rubidium hexafluorozirconate (Rb2ZrF6) (No. 164), Cl at the F position, 1/18 substitution by HSE06 => lattice constant a 6.335 Å, lattice constant c 5.025 Å, mean distance from the doped site to its nearest neighbour 2.526 Å, change in volume per atom 6.166 %
Ti-Ru-Cu compound Ti6RuCu5 (No. 8) by r2SCAN => lattice constant a 4.371 Å, lattice constant b 13.15 Å, lattice constant c 5.952 Å
Li2CoSnS4 (lithium cobalt tin sulfide) (No. 7), Fe at the Co position, 1/4 substitution by HSE06 => lattice constant a 6.392 Å, lattice constant b 6.760 Å, lattice constant c 10.21 Å, mean distance from the doped site to its 4 nearest neighbours 2.365 Å, change in volume per atom 0.375 %
ScCoAl5 (P4/mmm), Fe substituting for Co, 1 in 4 by r2SCAN => lattice constant a 4.105 Å, lattice constant c 6.639 Å, mean distance from the doped site to its 8 nearest neighbours 2.414 Å, change in volume per atom 0.227 %
Hf4Zr3C7 (Cm), Si substituting for C (site 4 of 7), 1 in 21 by r2SCAN => lattice constant a 5.760 Å, lattice constant b 3.326 Å, lattice constant c 19.12 Å, mean distance from the doped site to its 6 nearest neighbours 2.511 Å, change in volume per atom 2.163 %
Mn-Fe-Co compound MnFe5Co6 (No. 12), Cu at the Co position (next to 6 Fe and 2 Mn), 1/12 substitution by PBEsol => lattice constant a 6.877 Å, lattice constant b 11.93 Å, lattice constant c 3.974 Å, mean distance from the doped site to its 8 nearest neighbours 2.448 Å, change in volume per atom 0.323 %
Ni-Ag-In compound Ni2AgIn (No. 164), Mg at the In position (6-fold site), 1/9 substitution by r2SCAN => lattice constant a 5.087 Å, lattice constant c 8.722 Å, mean distance from the doped site to its 6 nearest neighbours 2.548 Å, change in volume per atom -0.455 %
dihafnium sulfide (Hf2S) (No. 194) by r2SCAN => lattice constant a 3.381 Å, lattice constant c 11.74 Å, density 11.11 g/cm³, mean distance to the nearest neighbour 2.626 Å, shortest distance between two atoms 2.626 Å; vs measured: a = 3.377, c = 11.851 Å (powder, X-ray diffraction), density 11 g/cm³ (x-ray)